crystal & space group & case & functional & result & measured \\
\hline
cadmium mercury zinc selenide (Cd$_{2}$HgZn$_{2}$Se$_{5}$) & R3m & - & HSE06 hybrid DFT & calculated bandgap 1.09 eV & - \\
TlLi$_{2}$AsS$_{4}$ & I$\bar{4}$2m & under biaxial strain of +0.5% in the (100) plane & r2SCAN meta-GGA & absorption edge at α = 10 μm⁻¹ 3.184 eV; R(589 nm) 21.42 %; refractive index n (λ = 589 nm) 2.720; extinction coefficient k at 589 nm 0.086; refractive index n (λ = 193 nm) 2.272; extinction coefficient k at 193 nm 1.929 & - \\
intermetallic Ag$_{7}$Pb$_{3}$ & C2/m & 5 GPa & SevenNet-l3i5 (machine-learned potential) & cell volume per atom 20.1 Å3/atom & - \\
intermetallic Ti$_{4}$MoPt$_{3}$ & P4/mmm & - & PET-OMat-S (machine-learned potential) & G$_{Hill}$ 49.44 GPa; modulus of elasticity (Hill average) 135.8 GPa; stiffness matrix element C11 222.4 GPa; stiffness matrix element C12 184.5 GPa; stiffness matrix element C13 126.4 GPa; stiffness matrix element C33 292.9 GPa & - \\
LaCdSrBaTe$_{4}$ & P2/m & - & SevenNet-0 (machine-learned potential) & cell volume per atom 36.7 Å3/atom & - \\
iron cobalt gallium germanide (Fe$_{8}$Co$_{4}$GaGe$_{3}$) & P$\bar{4}$3m & - & r2SCAN meta-GGA & cell volume per atom 11.6 Å3/atom & - \\
Al$_{2}$Ga$_{4}$N$_{3}$AsP$_{2}$ & R3 & under biaxial strain of +1.6% in the (0001) plane & GGA-PBEsol & cell volume per atom 15.9 Å3/atom & - \\
La$_{3}$AsOS$_{2}$ & C2/m & - & r2SCAN meta-GGA & enthalpy of formation -2.54 eV per atom & - \\
chalcopyrite cadmium tin phosphide & I$\bar{4}$2d & under biaxial strain of -3% in the (001) plane & HSE06 hybrid DFT & calculated bandgap 1.29 eV & unstrained CdSnP2 (I-42d): band gap = 1.23 eV (77 K, direct, A transition, photoluminescence) \\
Ti$_{3}$S$_{4}$Se$_{2}$ & P3m1 & - & rev-vdW-DF2 & cell volume per atom 20.3 Å3/atom & - \\
C$_{16}$H$_{12}$S$_{2}$ & P2$_{1}$ & - & r²SCAN+D3(BJ)-ATM & cell volume per atom 10.4 Å3/atom & volume = 10.77 Å³/atom (300 K, diffraction) \\
intermetallic Ir$_{2}$RhCu$_{21}$ & P2/m & - & HSE12 & electronic density of states near the Fermi level (within about 0.4 eV) 0.294 states/eV per atom & - \\
C$_{6}$H$_{6}$BrN & P2$_{1}$/m & - & DFT-LDA & calculated bandgap 3.59 eV & - \\
intermetallic MnAu$_{2}$ & C2/m & - & GGA-PBEsol & calculated bandgap 0.00 eV & - \\
intermetallic TaIrCo$_{4}$ & F$\bar{4}$3m & under biaxial strain of -1.5% in the (001) plane & HSE06 hybrid DFT & electronic density of states near the Fermi level (within about 0.2 eV) 0.363 states/eV per atom; near-E$_{F}$ spin polarization -69.91 %; max. atomic spin moment m$_{s}$ 2.084 Bohr magnetons & - \\
intermetallic Ta$_{6}$Al$_{7}$ & R$\bar{3}$m & - & GGA-PBEsol & calculated bandgap 0.00 eV & - \\